Simulation summary

Calculations on wurtzite MgTe (space group P63mc) (at 3 GPa) with GW (G0W0 from PBE) yield a calculated minimum direct energy gap of 4.085 eV. Experiment gives MgTe (β, wurtzite, P63mc) at ambient pressure a band gap of 3.49 eV (direct). Calculations on InGaO₃ (space group C2/m) with HSE06@PBE yield a calculated minimum direct energy gap of 3.103 eV. Experimentally, it has a band gap of 3.3 eV (β-Ga2O3 type, approximate). With PBE0, we obtain for Sc₂InN₃ (space group Immm) a calculated minimum direct energy gap of 3.583 eV. With r2SCAN, we obtain for BaCd₂P₂ (space group P3̄m1) (+1% (112̄0) biaxial strain, out-of-plane dimension fixed) a calculated minimum direct energy gap of 0.927 eV. Experimentally, unstrained BaCd2P2 (P-3m1) has a band gap of 1.51 eV (extrapolated with Varshni's formula, for 0 K, by photoluminescence). With HSE03, we obtain for InGa₂N₃ (space group P6₃mc) a calculated minimum direct energy gap of 1.517 eV. With GW (G0W0 from LDA), we obtain for TiSiO₄ (space group I4̄) a calculated minimum direct energy gap of 7.511 eV. Calculations on an atomically thin sheet of GeSb₂S₂Te₂ with HSE06@PBE (remark: doubtful: the step to a band edge, which was taken from another method's bands, may not hold here) yield a calculated minimum direct energy gap of 0.425 eV. With SCAN, we obtain for HAlO2 (space group Pa-3) (+2.4% uniaxial strain along [001]) a calculated minimum direct energy gap of 6.283 eV. Calculations on Si₂CN₄ (space group Aea2) (-2.4% equibiaxial strain in (001)) with GLLB-SC yield a calculated minimum direct energy gap of 7.364 eV. Calculations on Al₃P₂As (space group P3m1) (-1.2% uniaxial deformation along [0001]) with GW (G0W0 from LDA) yield a calculated minimum direct energy gap of 2.763 eV. Calculations on Ga₂PAs (space group Cm) with PBEsol+D3(BJ) yield a calculated minimum direct energy gap of 0.803 eV. Experiment gives GaP0.5As0.5 (alloy, F-43m) a smallest direct gap of 2.04 eV (polycrystal, 1e+17 carriers per cm³, 300 K, electroreflectance). Calculations on cubic LaAlO3 (space group Pm-3m) (-1% biaxial strain in the (111) plane) with GW (G0W0 from PBE) yield a calculated minimum direct energy gap of 4.936 eV. In the lab, unstrained LaAlO3 (R-3c) shows a band gap of 5.6 eV (single crystal, optical measurement). Calculations on a sheet of SnGeSb4Te8 (+1% biaxial strain in its plane) with HSE06 yield a calculated minimum direct energy gap of 0.974 eV. With HSE06@PBE, we obtain for MgZn₅O₆ (space group Cm) a calculated minimum direct energy gap of 2.815 eV. Calculations on Li₂PdO₂ (space group Immm) with r2SCAN0 yield a calculated minimum direct energy gap of 4.774 eV. With HSE06@PBE, we obtain for InGa2AlO6 (space group R3) a calculated minimum direct energy gap of 4.441 eV.